Benchmark for KBC2NH9 (P21/c)

### Volume
| source | value | notes |
|---|---|---|
| HSE06+D3 | 9.54 Å³/atom | calculated |
| r²SCAN+rVV10 | 9.48 Å³/atom | calculated |
| experiment | 10.19 Å³/atom | 173 K, diffraction |